crystal, space group, system, method, result, lab value
Cu2NiMoO6, No. 146, -, SevenNet-0 (machine-learned potential), min. optical phonon freq. at Γ (imag. as negative) 67.23 cm^-1, -
BeHgMgS3, Imm2, -, MACE-MPA-0 (machine-learned potential), min. optical phonon freq. at Γ (imag. as negative) 45.36 cm^-1, -
Lu6TaO12, No. 148, -, MACE-MPA-0 (machine-learned potential), min. optical phonon freq. at Γ (imag. as negative) 78.51 cm^-1, -
VCrCo6, P-6m2, -, PET-OMat-S (machine-learned potential), min. optical phonon freq. at Γ (imag. as negative) 145.7 cm^-1, -
matlockite-type BaFCl, P4/nmm, on the lattice of BaFBr, PET-OMat-S (machine-learned potential), min. optical phonon freq. at Γ (imag. as negative) 68.91 cm^-1, -
Pb2ZrTiO6, No. 123, -, PBEsol, min. optical phonon freq. at Γ (imag. as negative) -208.6 cm^-1; direction-averaged optical dielectric constant 7.611; lowest photon energy hν with α ≥ 10 μm⁻¹ 2.966 eV; R(589 nm) 26.43 %; n(589 nm) 3.116; imaginary refractive index (589 nm) 0.009, "PbZr0.5Ti0.5O3 (alloy, P4mm): refractive index = 2.54 (film, ellipsometry at 633 nm); PbZr0.5Ti0.5O3 (perovskite, P4mm): electronic permittivity = 5.64 (film, spectroscopic ellipsometry)"
Ti5Rh4Co, No. 123, -, PET-OMat-S (machine-learned potential), min. optical phonon freq. at Γ (imag. as negative) 48.23 cm^-1, -
TaRu4Al3, No. 123, -, HISS, min. optical phonon freq. at Γ (imag. as negative) 152.5 cm^-1, -
Y3NiZn2Al3, No. 189, -, MACE-MPA-0 (machine-learned potential), min. optical phonon freq. at Γ (imag. as negative) 101.7 cm^-1, -
ScFeO3, No. 167, -, MACE-MPA-0 (machine-learned potential), min. optical phonon freq. at Γ (imag. as negative) -227.4 cm^-1, -
ZnIn2PbAs4, No. 121, -, SG4, min. optical phonon freq. at Γ (imag. as negative) 44.24 cm^-1, -
Mg3ZnSTeSe2, No. 38, -, PET-OMAD-S (machine-learned potential), min. optical phonon freq. at Γ (imag. as negative) 36.15 cm^-1, -